{"formula": "cubic K2SiF6", "sg": "Fm-3m", "case": "neutral F vacancy, 36-atom cell", "xc": "HSEsol", "theoretical maximum gap around the Fermi energy [eV]": 5.779, "theoretical electronic gap between occupied and empty levels [eV]": 2.737, "total spin magnetic moment of the cell [μ_B]": 1, "max. atomic spin moment ms [μ_B]": 0.094, "measured": "undoped K2SiF6 (Fm-3m): optical gap = 9.6 eV (powder, 7.3 K, exciton peak in synchrotron VUV luminescence excitation spectrum)"}
{"formula": "CaO4Se", "sg": "#180", "case": "neutral native O interstitial (O(i)), supercell size: 36 atoms", "xc": "HSE06@PBE", "theoretical maximum gap around the Fermi energy [eV]": 4.354, "theoretical electronic gap between occupied and empty levels [eV]": 4.354}
{"formula": "ordered Hg0.4Zn0.6S", "sg": "#8", "case": "P at the S position (P(S)) (site 2 of 5), 1/15 substitution", "xc": "PBEsol", "remark": "doubtful: it relaxed to a cell whose proportions differ from the given one's by over 8%", "theoretical maximum gap around the Fermi energy [eV]": 0.395, "theoretical electronic gap between occupied and empty levels [eV]": 0.000}
{"formula": "AlC2V", "sg": "#160", "case": "Ga at the Al position (Ga(Al)), 1/7 substitution", "xc": "LDA", "theoretical maximum gap around the Fermi energy [eV]": 0.784, "theoretical electronic gap between occupied and empty levels [eV]": 0.784}
{"formula": "CdNa2O4Si", "sg": "#20", "case": "Ge at the Si position (Ge(Si)), 1/4 substitution", "xc": "r²SCAN", "theoretical maximum gap around the Fermi energy [eV]": 2.891, "theoretical electronic gap between occupied and empty levels [eV]": 2.891}
{"formula": "stishovite (O2Si)", "sg": "#136", "case": "Hf at the Si position (Hf(Si)), 1/8 substitution", "xc": "PBEsol", "theoretical maximum gap around the Fermi energy [eV]": 3.878, "theoretical electronic gap between occupied and empty levels [eV]": 3.878, "measured": "undoped O2Si (P42/mnm): optical gap = 8.75 eV (single crystal, 290 K, optical absorption threshold)"}
{"formula": "Ge3N8Si2Sn", "sg": "#6", "xc": "r2SCANh", "theoretical maximum gap around the Fermi energy [eV]": 3.511, "theoretical electronic gap between occupied and empty levels [eV]": 3.511}
{"formula": "CdMgO6SiSn", "sg": "#146", "case": "Au at the Mg position (Au(Mg)), 1/4 substitution", "xc": "LDA", "theoretical maximum gap around the Fermi energy [eV]": 0.850, "theoretical electronic gap between occupied and empty levels [eV]": 0.000}